First-principles data

r²SCAN run on MoNbRu4Co2 in Pmm2 finished: calculated bandgap = 0.00 eV
PBEsol run on CsSe3 in P-1, No. 2, +2.4% uniaxial strain parallel to [001] finished: calculated bandgap = 0.71 eV
PBEsol run on Mn3Zn11 in Immm, No. 71, (001) plane strained biaxially by -2% finished: calculated bandgap = 0.00 eV
HISS run on CsIBr in Cm finished: calculated bandgap = 2.32 eV
SG4 run on Sc4RhCu2In in R-3m, No. 166 finished: calculated bandgap = 0.00 eV
HISS run on NbWMo2 in Fm-3m, No. 225, at the lattice parameters of NbWCr2 finished: calculated bandgap = 0.00 eV
rev-vdW-DF2 run on SnTeS4 in P-1, No. 2, ordering with P-1 symmetry, 58% of pairs unlike finished: calculated bandgap = 0.80 eV
HSE06 run on PbCdSTe in R3m, No. 160 finished: calculated bandgap = 1.15 eV
HSE06 run on Hf3Zr2C4N in R3m finished: calculated bandgap = 0.00 eV
LDA run on stannous oxide in Pmn2_1, No. 31, +5.4% [001]/[010] shear strain finished: calculated bandgap = 1.31 eV [measured: unstrained SnO (P4/nmm): band gap 0.7 eV]
HSE06 run on indium(III) oxide in C2/m, No. 12 finished: calculated bandgap = 2.02 eV [measured: In2O3 (Ia-3): optical gap 3.75 eV (undoped)]
rMS-RPBEl run on Sr2HfMoO6 in Fm-3m, on the lattice of Ba2HfMoO6 finished: calculated bandgap = 0.00 eV
rev-vdW-DF2 run on TiSn2Se6 in R-3, on the lattice of TiSn2S6 finished: calculated bandgap = 0.00 eV
r²SCAN run on ordered GeSe0.5Te0.5, freestanding sheet finished: calculated bandgap = 0.65 eV
HSE06 run on Cd2Sn3S3Se2 in R-3m, No. 166 finished: calculated bandgap = 0.60 eV
HSE06 run on ordered MnP0.25As0.75 in Pm, No. 6, +3.6% uniaxial strain parallel to [001] finished: calculated bandgap = 0.00 eV
r²SCAN run on Ni2Cu2Al3 in I4mm, +2.4% biaxial strain in the (001) plane, other dimensions held finished: calculated bandgap = 0.00 eV
LDA run on Sn2SSe in R3m, on the lattice of Ge2SSe finished: calculated bandgap = 0.00 eV
HISS run on MnFe5CoGe in P2/m, No. 10, +3% equibiaxial strain in (100), other strain components zero finished: calculated bandgap = 0.00 eV
HISS run on Cu3CS4 in I-42m, No. 121, +0.5% uniaxial strain parallel to [001] finished: calculated bandgap = 0.00 eV
HSE06 run on Hf3Te4 in R-3m, No. 166 finished: calculated bandgap = 0.00 eV
DD-PBE0 run on ScInGaAlSe6 in R3, No. 146 finished: calculated bandgap = 1.63 eV
M06-SX run on BaMnS2O8 in R-3, No. 148 finished: calculated bandgap = 6.96 eV
r²SCAN run on Cs2HfF4Br2 in C2/m, +3% biaxial strain in the (001) plane, other dimensions held finished: calculated bandgap = 5.54 eV
WC run on SnSe, sheet finished: calculated bandgap = 0.66 eV
HISS run on InGa2BSb4 in R3m, No. 160, external pressure of 1 GPa finished: calculated bandgap = 0.00 eV
SOGGA run on ZrNiSi in Pnma, No. 62 finished: calculated bandgap = 0.00 eV
HSE06 run on UCo4Sn in F-43m, No. 216, +0.5% uniaxial strain parallel to [111] finished: calculated bandgap = 0.00 eV
rev-vdW-DF2 run on GaBSb2 in Aem2, No. 39 finished: calculated bandgap = 0.00 eV
GW (G₀W₀@r2SCAN) run on C5H4N2O3Se2 in P-1, No. 2 finished: calculated bandgap = 4.30 eV
HSE06 run on molybdenum trisulphide in Pnma, No. 62, (001) plane strained biaxially by -1.2% finished: calculated bandgap = 1.44 eV
B3PW91 run on Lu2Si2Se7 in C2/m, No. 12 finished: calculated bandgap = 1.74 eV